Computed values

formula, symmetry, case, method, remark, result, expt.
Cd3Ga2GeO8, Cm, -, RS-DDH, -, computed widest DOS gap near the Fermi level E_F 2.489 eV; computed energy gap between occupied and unoccupied states 2.489 eV, -
GeC, "P3m1, #156", -, MS2, -, computed widest DOS gap near the Fermi level E_F 1.992 eV; computed energy gap between occupied and unoccupied states 1.992 eV, -
GeCu2O4, "C2/c, #15", -, MN15, -, computed widest DOS gap near the Fermi level E_F 4.646 eV; computed energy gap between occupied and unoccupied states 4.646 eV; highest spin magnetic moment among all atomic sites 0.712 Bohr magnetons, "GeCu2O4 (I41/amd): ordered moment 0.89 μB (for Cu, 2 K, neutron powder diffraction)"
chalcopyrite ZnSiAs2, -, "substitutional Mg impurity at the Zn site, 1-in-10 replacement", AK13, -, computed widest DOS gap near the Fermi level E_F 1.945 eV; computed energy gap between occupied and unoccupied states 1.945 eV, undoped ZnSiAs2 (I-42d): band gap 1.7 eV
Cu2CdSnTe4, "I-42m, #121", "substitutional Se impurity at the Te site, 1-in-16 replacement", TASK, -, computed widest DOS gap near the Fermi level E_F 0.769 eV; computed energy gap between occupied and unoccupied states 0.361 eV, -
trirutile ZnTa2O6, -, "substitutional C impurity at the O site (site 1 of 2), C doping level: 8.33%", HSE, -, computed widest DOS gap near the Fermi level E_F 1.884 eV; computed energy gap between occupied and unoccupied states 1.884 eV; total magnetization of the cell 2 Bohr magnetons, undoped ZnTa2O6 (Pbcn): band gap 4.36 eV
Ba2GeO4, "P21/m, #11", "neutral missing Ge atom, 28-atom host supercell", DD-r2SCANH, -, computed widest DOS gap near the Fermi level E_F 5.626 eV; computed energy gap between occupied and unoccupied states 5.626 eV, -
cristobalite-type GeO2, "P41212, #92", "substitutional Se impurity at the Ge site, 1-in-8 replacement", TASK, -, computed widest DOS gap near the Fermi level E_F 4.282 eV; computed energy gap between occupied and unoccupied states 4.282 eV, "undoped GeO2 (rutile, P42/mnm): band gap 4.6 eV"
K2FeGeTe4, "I-42m, #121", "neutral missing Fe atom, 32-atom host supercell", HSE, doubtful, computed widest DOS gap near the Fermi level E_F 0.770 eV; computed energy gap between occupied and unoccupied states 0.770 eV, -
In7GaSe6S2, P1, "neutral Se vacancy (site 3 of 6), 32-atom cell", HSE06+D3(BJ), -, computed widest DOS gap near the Fermi level E_F 0.934 eV; computed energy gap between occupied and unoccupied states 0.934 eV, -
LiInPb2O6, "R3, #146", -, r2SCAN+rVV10, -, computed widest DOS gap near the Fermi level E_F 0.961 eV; computed energy gap between occupied and unoccupied states 0.961 eV, -
hexagonal delafossite ScCuO2, -, "substitutional Cr impurity at the Sc site, Cr doping level: 25%", HISS, -, computed widest DOS gap near the Fermi level E_F 3.920 eV; computed energy gap between occupied and unoccupied states 3.920 eV; total magnetization of the cell 3 Bohr magnetons; highest spin magnetic moment among all atomic sites 2.711 Bohr magnetons, undoped ScCuO2 (phase not stated): optical gap 3.3 eV
cubic double perovskite Sr2AlTaO6, -, -, SCAN+rVV10, -, computed widest DOS gap near the Fermi level E_F 4.137 eV; computed energy gap between occupied and unoccupied states 4.137 eV, -
ordered Ge0.4375Si0.5625, "Cm, #8", "substitutional Al impurity at the Si site (site 9 of 9), 1-in-27 replacement", DFT-LDA, -, computed widest DOS gap near the Fermi level E_F 0.472 eV; computed energy gap between occupied and unoccupied states 0.000 eV, -
ilmenite LiNbO3, -, "substitutional Ru impurity at the Nb site, 1-in-8 replacement", GGA-PBEsol, doubtful, computed widest DOS gap near the Fermi level E_F 1.328 eV, undoped LiNbO3 (R3c): band gap 4.0 eV (approximate)
ordered Sc0.75Ga0.25N, "C2/m, #12", "substitutional Ge impurity at the Ga site, 1-in-4 replacement", GGA-PBEsol, -, computed widest DOS gap near the Fermi level E_F 0.517 eV; computed energy gap between occupied and unoccupied states 0.000 eV, -
CsLaTe2, P63/mmc, "neutral Te vacancy, 32-atom cell", B3PW91, "doubtful: the moment doesn't fit the electron count, so bands are partly filled on this k-mesh", computed widest DOS gap near the Fermi level E_F 1.296 eV; computed energy gap between occupied and unoccupied states 0.000 eV; total magnetization of the cell 1.5 Bohr magnetons; highest spin magnetic moment among all atomic sites 0.083 Bohr magnetons, -
hexagonal GeSb4Te7, "P-3m1, #164", -, r2SCAN0, -, computed widest DOS gap near the Fermi level E_F 0.967 eV; computed energy gap between occupied and unoccupied states 0.967 eV, "GeSb4Te7 (amorphous): optical gap 0.5 eV (film, optical transmission)"
AgHS, "Aem2, #39", "substitutional Se impurity at the S site, 1-in-8 replacement", GW (G0W0@r2SCAN), -, computed widest DOS gap near the Fermi level E_F 3.127 eV; computed energy gap between occupied and unoccupied states 3.127 eV, -
Zr3Pd4Sb4, "I-42m, #121", "neutral missing Zr atom (site 2 of 2), 33-atom host supercell", HSE, -, computed widest DOS gap near the Fermi level E_F 0.290 eV; computed energy gap between occupied and unoccupied states 0.000 eV, -
BaCaCdSb2, "Cmc21, #36", "neutral antisite Sb on the Cd sublattice, 30-atom host supercell", DD-RSH-CAM, -, computed widest DOS gap near the Fermi level E_F 0.295 eV; computed energy gap between occupied and unoccupied states 0.295 eV; total magnetization of the cell 1 Bohr magnetons; highest spin magnetic moment among all atomic sites 0.147 Bohr magnetons, -
ordered In0.25Ga0.75As0.75Sb0.25, "P3m1, #156", "substitutional Si impurity at the Ga site (next to 1 As and 3 Sb), 1-in-12 replacement", HSE, -, computed widest DOS gap near the Fermi level E_F 0.370 eV; computed energy gap between occupied and unoccupied states 0.000 eV, -
LuScS2Br2, -, sheet, N12-SX, -, computed widest DOS gap near the Fermi level E_F 3.394 eV; computed energy gap between occupied and unoccupied states 3.394 eV, -
Mg11MnB4N12, "Amm2, #38", pair in the far arrangement, revPBE0, -, computed widest DOS gap near the Fermi level E_F 2.113 eV; computed energy gap between occupied and unoccupied states 2.113 eV; total magnetization of the cell 10 Bohr magnetons; highest spin magnetic moment among all atomic sites 4.102 Bohr magnetons, -
wurtzite MgTe, P63mc, "Fe substituting for Mg, 1 in 24", WC, doubtful, computed widest DOS gap near the Fermi level E_F 1.018 eV, "undoped MgTe (β, wurtzite, P63mc): band gap 3.49 eV (direct)"
PbCd5Se6, "R3, #146", "neutral missing Se atom (site 3 of 4), 24-atom host supercell", HSE, -, computed widest DOS gap near the Fermi level E_F 1.320 eV; computed energy gap between occupied and unoccupied states 1.320 eV, -
ordered In0.25Al0.75P0.25As0.75, "Pmm2, #25", "substitutional Mg impurity at the In site, 1-in-4 replacement", HSE, "doubtful: the moment doesn't fit the electron count, so bands are partly filled on this k-mesh", computed widest DOS gap near the Fermi level E_F 1.520 eV; computed energy gap between occupied and unoccupied states 0.000 eV; total magnetization of the cell 0.750 Bohr magnetons; highest spin magnetic moment among all atomic sites 0.133 Bohr magnetons, -
Cu2ZnSiS4, "Pmn21, #31", "substitutional Cd impurity at the Si site, 1-in-4 replacement", r2SCAN+D4+SOC, -, computed widest DOS gap near the Fermi level E_F 1.818 eV; computed energy gap between occupied and unoccupied states 0.000 eV, "undoped Cu2ZnSiS4 (orthorhombic wurtz-stannite, Pmn21): optical gap 3.25 eV (optical band edge)"
Sn2Si5CGe6, P1, "neutral Cu interstitial, 28-atom cell", M11, -, computed widest DOS gap near the Fermi level E_F 0.426 eV; computed energy gap between occupied and unoccupied states 0.000 eV, -
SrBiO2Br, "P21/m, #11", "substitutional Ti impurity at the Bi site, 1-in-6 replacement", HISS, -, computed widest DOS gap near the Fermi level E_F 3.870 eV; computed energy gap between occupied and unoccupied states 3.870 eV; total magnetization of the cell 1 Bohr magnetons; highest spin magnetic moment among all atomic sites 0.603 Bohr magnetons, -
La2W2O9, "P-1, #2", "substitutional Se impurity at the W site (5-fold site), 1-in-4 replacement", DSH, -, computed widest DOS gap near the Fermi level E_F 6.153 eV; computed energy gap between occupied and unoccupied states 6.153 eV, -
Ba2SiS4, "P21/m, #11", "neutral missing Ba atom (11-fold site), 28-atom host supercell", r2SCANh, "doubtful: the run may have ended in a false, metastable or unconverged electronic or spin state", computed widest DOS gap near the Fermi level E_F 3.743 eV; computed energy gap between occupied and unoccupied states 0.000 eV, -